{"compound": "Ta2WN3", "space_group": "P-6", "system": "-0.75% uniaxial strain along [0001]", "method": "DFT (PBE)", "near-Fermi-level density of states (DOS, window half-width ≈ 0.2 eV) [states/eV per atom]": 0.382, "E(ε) − E(0) [meV atom⁻¹]": 0.972, "uniaxial tensile stress (negative in compression) [GPa]": -3.657}
{"compound": "YReOs₂Si₂", "space_group": "Cmmm, #65", "method": "optB86b-vdW", "near-Fermi-level density of states (DOS, window half-width ≈ 0.2 eV) [states/eV per atom]": 0.713}
{"compound": "δ-titanium(III) nitride", "method": "DFT-LDA", "near-Fermi-level density of states (DOS, window half-width ≈ 0.2 eV) [states/eV per atom]": 0.386, "average Fermi velocity [10⁵ m/s]": 7.556}
{"compound": "MoSn₂S₃Se₃", "space_group": "P3m1, #156", "method": "DFT-LDA", "remark": "doubtful", "near-Fermi-level density of states (DOS, window half-width ≈ 0.2 eV) [states/eV per atom]": 0.236}
{"compound": "Ti₂Ta₂NbCo₅", "space_group": "P4/mmm, #123", "system": "-3% biaxial strain in the (110) plane", "method": "DFT (PBE)", "near-Fermi-level density of states (DOS, window half-width ≈ 0.2 eV) [states/eV per atom]": 1.250, "⟨σ∥⟩ (tension positive) [GPa]": -6.658}
{"compound": "B2 PdCu", "space_group": "Pm-3m", "method": "DFT (PBEsol)", "remark": "doubtful", "near-Fermi-level density of states (DOS, window half-width ≈ 0.2 eV) [states/eV per atom]": 0.688}
{"compound": "W3PtSi5", "space_group": "Imm2", "method": "DFT-LDA", "near-Fermi-level density of states (DOS, window half-width ≈ 0.2 eV) [states/eV per atom]": 0.518}
{"compound": "AuYTe₂", "space_group": "R3m, #160", "method": "PW91", "remark": "doubtful", "near-Fermi-level density of states (DOS, window half-width ≈ 0.2 eV) [states/eV per atom]": 0.282}
{"compound": "CaY", "space_group": "Pm3̄m, #221", "system": "-1% uniaxial strain along [110]", "method": "DFT (PBE)", "near-Fermi-level density of states (DOS, window half-width ≈ 0.2 eV) [states/eV per atom]": 1.692, "average Fermi velocity [10⁵ m/s]": 2.276, "E(ε) − E(0) [meV atom⁻¹]": 0.243, "uniaxial tensile stress (negative in compression) [GPa]": -0.254}
{"compound": "LaRu3Si2", "space_group": "P6/mmm", "method": "TPSS", "near-Fermi-level density of states (DOS, window half-width ≈ 0.2 eV) [states/eV per atom]": 0.875}
{"compound": "AlCu", "space_group": "P1̄, #2", "system": "+2% uniaxial strain along [001], other dimensions held", "method": "DFT (r2SCAN)", "near-Fermi-level density of states (DOS, window half-width ≈ 0.2 eV) [states/eV per atom]": 0.207, "E(ε) − E(0) [meV atom⁻¹]": 3.989, "uniaxial tensile stress (negative in compression) [GPa]": 4.626}
{"compound": "ruthenium tribromide", "space_group": "P6₃/mcm, #193", "system": "+2.4% biaxial strain in the (0001) plane, other dimensions held", "method": "r2SCAN+D3(BJ)", "near-Fermi-level density of states (DOS, window half-width ≈ 0.2 eV) [states/eV per atom]": 0.718, "E(ε) − E(0) [meV atom⁻¹]": 2.351, "⟨σ∥⟩ (tension positive) [GPa]": 0.654}
{"compound": "ScNbVMo", "space_group": "Pm, #6", "method": "PW91", "near-Fermi-level density of states (DOS, window half-width ≈ 0.2 eV) [states/eV per atom]": 1.276, "average Fermi velocity [10⁵ m/s]": 2.840}
{"compound": "WOs₂Al", "space_group": "Fm3̄m, #225", "method": "DFT (r2SCAN)", "near-Fermi-level density of states (DOS, window half-width ≈ 0.2 eV) [states/eV per atom]": 0.653, "average Fermi velocity [10⁵ m/s]": 3.588}
{"compound": "rocksalt tin monophosphide", "method": "WC", "near-Fermi-level density of states (DOS, window half-width ≈ 0.2 eV) [states/eV per atom]": 0.337, "average Fermi velocity [10⁵ m/s]": 13.39}
{"compound": "yttrium dicarbide", "space_group": "P6/mmm, #191", "system": "on the lattice of YB2", "method": "DFT (PBEsol)", "near-Fermi-level density of states (DOS, window half-width ≈ 0.2 eV) [states/eV per atom]": 0.456}
{"compound": "Si₂CGe", "space_group": "P3m1, #156", "system": "+2.4% uniaxial strain along [11-20]", "method": "DFT (PBEsol)", "near-Fermi-level density of states (DOS, window half-width ≈ 0.2 eV) [states/eV per atom]": 0.177, "uniaxial tensile stress (negative in compression) [GPa]": 3.013}
{"compound": "PdNi₂", "space_group": "I4/mmm, #139", "method": "DFT (r2SCAN)", "near-Fermi-level density of states (DOS, window half-width ≈ 0.2 eV) [states/eV per atom]": 1.193, "average Fermi velocity [10⁵ m/s]": 3.212, "spin polarization ratio near the Fermi energy [%]": -73.66, "maximum local spin moment [μB]": 0.889}
{"compound": "Mn₃ZnC", "space_group": "Pm3̄m, #221", "method": "LAK", "near-Fermi-level density of states (DOS, window half-width ≈ 0.2 eV) [states/eV per atom]": 0.453, "spin polarization ratio near the Fermi energy [%]": 3.33, "maximum local spin moment [μB]": 3.225, "observed": "ordered moment = 1.3 μB (powder, for Mn, 295 K, neutron diffraction)"}
{"compound": "Hf4C3N", "space_group": "R-3m", "system": "-2.4% biaxial strain in the (11-20) plane", "method": "DFT (PBE)", "near-Fermi-level density of states (DOS, window half-width ≈ 0.2 eV) [states/eV per atom]": 0.139}
{"compound": "Ru3Ir2Co", "space_group": "P-3m1", "method": "PW91", "near-Fermi-level density of states (DOS, window half-width ≈ 0.2 eV) [states/eV per atom]": 1.063, "spin polarization ratio near the Fermi energy [%]": -8.87, "maximum local spin moment [μB]": 1.321}
{"compound": "NbWSe₄", "space_group": "P6̄m2, #187", "method": "vdW-DF-cx", "near-Fermi-level density of states (DOS, window half-width ≈ 0.2 eV) [states/eV per atom]": 0.461}
{"compound": "WTaS₄", "system": "2D sheet", "method": "DFT (PBE)", "near-Fermi-level density of states (DOS, window half-width ≈ 0.2 eV) [states/eV per atom]": 0.409}
{"compound": "MgAgZn₂", "space_group": "Fm3̄m, #225", "system": "at 12 GPa", "method": "PBE+D3(BJ)", "near-Fermi-level density of states (DOS, window half-width ≈ 0.2 eV) [states/eV per atom]": 0.194, "average Fermi velocity [10⁵ m/s]": 13.71}